Simulation summary

Lu$_{2}$Zr$_{2}$Se$_{7}$ [Fd$\bar{3}$m, No. 227]
functional: TASK
remark: doubtful
hole effective mass (harmonic mean over directions): 0.420 m_e

Hf3Co6Al2In [Immm]
functional: MACE-MPA-0 (machine-learned potential)
B$_{0}$: 178 GPa

GaSb$_{3}$Se$_{4}$Te$_{2}$ [R3m, No. 160], ε$_{biax}$ = +0.8% in the (0001) plane
functional: optB88-vdW
V/N: 29.0 Å³ per atom

FeC$_{2}$N$_{2}$S$_{2}$ [C2/m, No. 12], uniaxial strain ε = -0.75% along [100]
functional: r2SCAN+rVV10
remark: not the ground state
V/N: 16.4 Å³ per atom
measured: unstrained FeC2N2S2 (C2/m): volume 16.92 Å³/atom (10 K, diffraction)